In the lab, unstrained Cu2CdSnSe4 (stannite, I-42m) shows a band gap of 0.94 eV (direct). When stannite copper cadmium tin selenide in I-42m, tetragonal (+3% (001) biaxial strain) is calculated with PBE, the calculated band gap is 0.00 eV.

Experimentally, BPO4 (I-4) has a volume of 10.38 Å³/atom (diffraction). When cristobalite-type boron phosphate in I-4, tetragonal is calculated with BLYP, the volume is 11.3 Å³ per atom.